First-principles data

Q: What does r2SCAN give for NaLiSiO3 in Cc?
A: The ΔEf is -2.64 eV/atom.

Q: What does r2SCAN give for RbSn(CO3)F in Cm, no. 8?
A: The V/N is 17.9 Å³ per atom.

Task: estimate the r2SCAN result for Sr2Pd3Ag in P63/mmc, no. 194.
Answer: V/N 21.1 Å³ per atom

Q: What does r2SCAN give for TeO2 in P3121, no. 152?
A: The highest Γ-point phonon frequency without LO–TO splitting is 770 cm^-1, the Raman shift of the strongest line from 120 to 400 cm⁻¹ is 389 cm^-1, the Raman scattering efficiency of the strongest peak in the 120–400 cm⁻¹ range is 680.5 10⁻⁹ per cm and steradian, the total Raman scattering efficiency in the 120–400 cm⁻¹ range (excluding LO modes) is 823.9 10⁻⁹ per cm and steradian and the Raman area ratio A_peak/A_total (strongest peak within 120–400 cm⁻¹ over full spectrum) is 36 %.
In experiments on TeO2 (alpha-TeO2 tetragonal, P41212), the highest zone-centre phonon is 784 cm⁻¹ (single crystal, polarized Raman).

Task: estimate the r2SCAN result for CaCN2 in P63/mmc, no. 194.
Answer: ΔEf -1.02 eV/atom
Experimentally, CaCN2 (R-3m) has a formation enthalpy of -85 kcal/mol (298 K).

Task: estimate the PBEsol result for Ti2TcIr in Fm-3m.
Answer: net magnetic moment μ 0.00 μB per atom

Task: estimate the r2SCAN+rVV10 result for TlPbBiF6 in P3m1, no. 156.
Answer: net magnetic moment μ 0.00 μB per atom

Task: estimate the r2SCAN result for V5Pt in C2/m.
Answer: density ρ 9.29 g/cm3, cohesive energy Ec 5.14 eV/atom and DOS at the Fermi level 0.65 per eV per atom

Task: estimate the an optimally tuned hybrid (PBE-based) result for TiSnO4 in Cmm2, no. 35.
Answer: tuned SR EXX fraction 21.6 % and ⟨r²⟩ − ⟨r⟩² of the Wannier function used for tuning 1.02 Å²

Task: estimate the r2SCAN+rVV10 result for BaSe2 in C2/c.
Answer: calculated direct band gap 1.11 eV

Q: What does HSE06 give for SrIn2O4 in Fd-3m?
A: The net magnetic moment μ is 0.00 μB per atom.

Q: What does PBEsol, fully quasi-harmonic give for AlB2 in P6/mmm, no. 191?
A: The mean linear thermal expansion coefficient at 300 K (full QHA, PBEsol) is 10.1 ppm/K.